Formula; Symmetry; Case; measured; Functional; Result
Ca4Ag2InGa; R-3m; Si substituting for Ga, 1 in 4; -; optPBE-vdW; density of states within about 0.4 eV of the Fermi level 0.630 states/eV per atom
SrGeF6; Fm-3m; -; -; GGA-PBEsol; energy of formation -3.08 eV/atom
TiTa6W5 (001) surface; Immm; slab thickness = 20.5 Å; -; PET-OMat-S (machine-learned potential); surface energy 2.68 J/m2
L12 MnNi3; -; -; volume 11.60 Å³/atom (diffraction); OFR2; volume 10.9 Å³/atom